compound	space group	system	theory	volume per atom [Å³/atom]	observed
YAlPAs	R3m	-	PBE	26.8	-
yttrium orthoniobate (YNbO4)	P21/c, #14	+1.2% biaxial strain in the (001) plane	r2SCAN	13.3	unstrained YNbO4 (C2/c): volume = 12.22 Å³/atom (diffraction)
ZnAl2O4 spinel	Fd-3m	+1.5% biaxial strain in the (001) plane	MACE-MPA-0 (machine-learned potential)	9.9	unstrained ZnAl2O4 (Fd-3m): volume = 9.44 Å³/atom (diffraction)
NbMoCN	R3m, #160	-	PET-MAD-S 1.6 (machine-learned potential)	10.8	-
SbVSe4	P-6m2	-	PBE+D3(BJ)	22.3	-
ordered PdTe0.5Se1.5	P21, #4	+1% uniaxial strain along [001]	PET-OMat-S (machine-learned potential)	21.8	-
ScVAlC	P-6m2, #187	-	PBEsol	13.9	-
CoNiSi4	R-3m, #166	-	PBEsol	12.6	-